First-principles data

crystal; space group; case; method; remark; top zone-centre optical mode [cm^-1]; experimental value
WC-type NbN; -; on the lattice of WN; PET-MAD-S 1.6 (machine-learned potential); without LO-TO splitting; 576; -
AuAgHg₂; Fm3̄m, No. 225; -; MACE-MPA-0 (machine-learned potential); without LO-TO splitting; 94; -
Co₇Ge₂Si₂; P3m1, No. 156; -; PET-OMat-S (machine-learned potential); without LO-TO splitting; 421; -
In2GaAlO6; P-6m2; -0.8% uniaxial strain along [0001]; PBE; without LO-TO splitting; 708; -
1T-NbSe₂; -; -; PBE+D3(BJ); without LO-TO splitting; 310; -
beta-Si₃N₄; P6₃/m, No. 176; -; PBE; without LO-TO splitting; 1029; highest zone-centre phonon = 1045 cm⁻¹ (beta, ceramic, 300 K, micro-Raman)
TlAlPAs; Pmm2, No. 25; -; PET-OMAD-S (machine-learned potential); without LO-TO splitting; 397; -
Ba₂SiN₂Cl₂; C2/m, No. 12; -; PBE; without LO-TO splitting; 1223; -
LiPbAs; P4₂/mmc, No. 131; -; PET-MAD-S 1.6 (machine-learned potential); without LO-TO splitting; 545; -
Sn3Ge3Pb4; Imm2; -; PET-OMat-S (machine-learned potential); without LO-TO splitting; 203; -
Li₂HfMoO₆; R3̄, No. 148; -; LDA; without LO-TO splitting; 884; -
zinc blende ZnS; F4̄3m, No. 216; -; PBE; without LO-TO splitting; 261; highest zone-centre phonon = 276.9 cm⁻¹ (inelastic neutron scattering at room temperature)
NbS₂; -; two-dimensional (2D) nanosheet, +2% biaxial strain in its plane; GFN1-xTB (tight binding); without LO-TO splitting; 322; -
Co9Pt2Pd; P4/mmm; -; SevenNet-l3i5 (machine-learned potential); without LO-TO splitting; 247; -
NiSe; P4₂/mmc, No. 131; -; r2SCAN; without LO-TO splitting; 313; -
GeI₂; -; two-dimensional (2D) nanosheet; PET-MAD-S 1.6 (machine-learned potential); without LO-TO splitting; 184; -
ordered Cd₀.₃₇₅Hg₀.₃₇₅Zn₀.₂₅Se; Cmm2, No. 35; +2.4% biaxial strain in the (001) plane, other dimensions held; r2SCAN; without LO-TO splitting; 192; -
tetragonal CsO₂; -; -; r2SCAN; without LO-TO splitting; 1192; highest zone-centre phonon = 1136 cm⁻¹ (single crystal, Raman)
ordered Cd₀.₅Zn₀.₅Se; P6₃mc, No. 186; +3% biaxial strain in the (0001) plane; PBEsol; without LO-TO splitting; 226; -
GaI₃; -; two-dimensional (2D) nanosheet; r2SCAN; without LO-TO splitting; 205; -
ScF3; Fm-3m; -; PET-OMAD-S (machine-learned potential); without LO-TO splitting; 451; ScF3 (Pm-3m): highest zone-centre phonon = 520 cm⁻¹ (powder, infrared absorption band)
SnWO₅; I4mm, No. 107; -; PBEsol; without LO-TO splitting; 1015; -
hcp Ag; -; -; PBEsol; without LO-TO splitting; 178; -
GeBi₂Te₄; I4̄m2, No. 119; -; GFN1-xTB (tight binding); without LO-TO splitting; 148; GeBi2Te4 (R-3m): highest zone-centre phonon = 159.8 cm⁻¹ (single crystal, 4 K, Raman scattering)
MgSnP₂C₂; Pmm2, No. 25; -; PET-OMAD-S (machine-learned potential); "doubtful: it relaxed to a cell whose proportions differ from the given one's by over 8%; without LO-TO splitting"; 1146; -
β-SiC; -; -; MACE-MPA-0+D3(BJ) (machine-learned potential); without LO-TO splitting; 762; highest zone-centre phonon = 797.5 cm⁻¹ (3C (zinc blende), 292 K, FTIR reflectance)
Mg₃AlGaO₆; R3m, No. 160; -; SevenNet-l3i5 (machine-learned potential); without LO-TO splitting; 671; -
AgCuAl; P3m1; -; PET-OMat-S (machine-learned potential); without LO-TO splitting; 309; -
ordered Sc₀.₄Ga₀.₄Al₀.₂N; R3m, No. 160; -; MACE-MPA-0 (machine-learned potential); without LO-TO splitting; 684; -
CuAl₂; I4/mmm, No. 139; -; PBEsol; without LO-TO splitting; 278; -
CSi₂O₆; C2, No. 5; -; r2SCAN; without LO-TO splitting; 1195; -
Pb₂Ti₂P₃Cl₃; P6̄m2, No. 187; -; PBE; without LO-TO splitting; 363; -